{"formula": "TaRuIrCo", "sg": "Pmmm", "case": "-0.5% biaxial strain in the (100) plane", "xc": "PET-OMat-S (machine-learned potential)", "energy difference ΔE with respect to the unstrained lattice [meV atom⁻¹]": 0.725, "⟨σ∥⟩ (tension positive) [GPa]": -1.683}
{"formula": "La2YAl3O9", "sg": "No. 123", "xc": "MACE-MPA-0 (machine-learned potential)", "remark": "without LO-TO splitting", "top zone-centre optical mode [cm^-1]": 759}
{"formula": "RuCoAl2", "sg": "No. 123", "xc": "PBEsol", "lowest optical-branch frequency at the BZ center (negative for an imaginary mode) [cm^-1]": 182.8}
{"formula": "ordered Si0.5Sn0.5", "sg": "No. 216", "xc": "PBEsol", "E_f [eV/atom]": 0.1}
{"formula": "LiLaTi2O6", "sg": "No. 121", "case": "at 3 GPa", "xc": "HSE06", "calculated direct gap Eg,dir [eV]": 3.580}
{"formula": "Fe2CoNi", "sg": "No. 123", "case": "+2% biaxial strain in the (001) plane", "xc": "PBEsol", "DOS near EF (about ±0.2 eV) [states/eV per atom]": 1.115, "mean Fermi speed [10⁵ m/s]": 2.632, "spin polarization near the Fermi level [%]": -74.75, "highest spin magnetic moment among all atomic sites [μ_B]": 2.683, "⟨σ∥⟩ (tension positive) [GPa]": 4.129}
{"formula": "ZrSnSe4", "case": "sheet, on the lattice of ZrSnS4", "xc": "PBE", "DOS near EF (about ±0.2 eV) [states/eV per atom]": 0.206}
{"formula": "LuGaO3", "sg": "No. 156", "case": "-3.6% biaxial strain in the (0001) plane, other dimensions held", "xc": "GW (G0W0@PBE)", "remark": "doubtful: the step to a band edge, which was taken from another method's bands, may not hold here", "calculated band-gap energy [eV]": 0.5}
{"formula": "HfTe2", "sg": "P-3m1", "case": "+2.4% uniaxial strain along [0001], other dimensions held", "xc": "LDA (VWN)", "DOS near EF (about ±0.2 eV) [states/eV per atom]": 0.310, "mean Fermi speed [10⁵ m/s]": 5.138}
{"formula": "Zr2TiCrN4", "sg": "No. 10", "xc": "PBE", "cell volume per atom [A^3/atom]": 11}
{"formula": "wurtzite GaAs", "sg": "P63mc", "case": "+1.2% uniaxial strain along [11-20]", "xc": "Tersoff (force field)", "energy difference ΔE with respect to the unstrained lattice [meV atom⁻¹]": 0.980, "uniaxial stress σ (positive in tension) [GPa]": 1.155}
{"formula": "CuAu-ordered GaAs0.5P0.5", "sg": "No. 115", "case": "+1% biaxial strain in the (001) plane", "expt.": "unstrained GaAs0.5P0.5 (alloy, F-43m): band gap 2.0 eV (300 K)", "xc": "PBE0@PBE", "calculated band-gap energy [eV]": 2.1}
{"formula": "Na6S5O", "sg": "No. 143", "case": "+2% uniaxial strain along [1-100]", "xc": "PW91", "calculated direct gap Eg,dir [eV]": 1.233}
{"formula": "2H-WSe2", "case": "+4.5% biaxial strain in the (0001) plane", "expt.": "unstrained WSe2 (2H, P63/mmc): a = 3.286 Å; unstrained WSe2 (hexagonal, P63/mmc): density 9 g/cm³", "xc": "PBE+D3(BJ)", "length of lattice vector a [Å]": 3.428, "c-axis length [Å]": 12.58, "crystal density [g/cm3]": 8.864, "mean NN distance [Å]": 2.566, "smallest first-neighbour distance of selenium [Å]": 2.566, "longest Se bond length in the first coordination shell [Å]": 2.566}
{"formula": "ordered PbS0.25Se0.75", "sg": "No. 25", "xc": "r2SCAN+rVV10", "remark": "doubtful", "average electron effective mass [m_e]": 0.15}
{"formula": "Ge2Si", "sg": "No. 119", "xc": "Tersoff (force field)", "remark": "without LO-TO splitting", "top zone-centre optical mode [cm^-1]": 441}